DFT results

At the DFT-PBEsol level, cadmium on the aluminum site in rhombohedral LaYAl2O6 in #155 (1 out of 8) shows a length of lattice vector a of 5.375 Å, a c-axis length of 13.13 Å, an average bond length at the dopant site (6 nearest neighbors) of 2.144 Å and a relative change in volume per atom of 4.066 %.
At the DFT-PBEsol level, monoclinic ordered W0.5Mo0.5Si2 in #12 shows a length of lattice vector a of 8.450 Å, a lattice parameter b of 3.198 Å and a c-axis length of 6.396 Å.
At the DFT-PBE level, a sheet of WSe2 (under +1% of biaxial strain in its plane) shows a length of lattice vector a of 3.355 Å and a height difference Δz between the highest and lowest atoms of 3.333 Å.
At the DFT-PBE level, orthorhombic K2SnTe3 in #64 shows a length of lattice vector a of 23.38 Å, a lattice parameter b of 8.783 Å, a c-axis length of 8.827 Å, a crystallographic density D_x of 4.249 g/cm^3, a mean nearest-neighbour (NN) spacing of 3.065 Å and a shortest interatomic distance of 2.781 Å. When it is measured, a = 23.151, b = 8.628, c = 8.654 Å (170 K, diffraction, on the paper's own axes).
At the DFT-PBEsol level, Cl substituting for O in delafossite AgInO2 in R-3m (1 in 14) shows a length of lattice vector a of 3.318 Å, a c-axis length of 19.26 Å, an average bond length at the dopant site (4 nearest neighbors) of 2.535 Å and a relative change in volume per atom of 4.426 %.
At the DFT-PBEsol level, thallium on the silicon site (site 2 of 2) in orthorhombic NiSi3P4 in #42 (+0.75% (110) epitaxial strain, dopant fraction 1/12) shows a length of lattice vector a of 7.369 Å, a lattice parameter b of 7.356 Å, a c-axis length of 10.43 Å, an average bond length at the dopant site (4 nearest neighbors) of 2.516 Å and a relative change in volume per atom of 1.412 %.
According to DFT-r2SCAN, silicon on the boron site in calcite-type gallium orthoborate in #167 (1 out of 8) has a length of lattice vector a of 4.607 Å, a c-axis length of 14.47 Å, an average bond length at the dopant site (3 nearest neighbors) of 1.670 Å and a relative change in volume per atom of 3.454 %.
At the DFT-PBE level, Ge substituting for Al (site 2 of 4) in YGaAl4N6 in Cm (1 in 8) shows a length of lattice vector a of 17.16 Å, a lattice parameter b of 3.272 Å, a c-axis length of 5.219 Å, an average bond length at the dopant site (4 nearest neighbors) of 2.085 Å and a relative change in volume per atom of 2.228 %.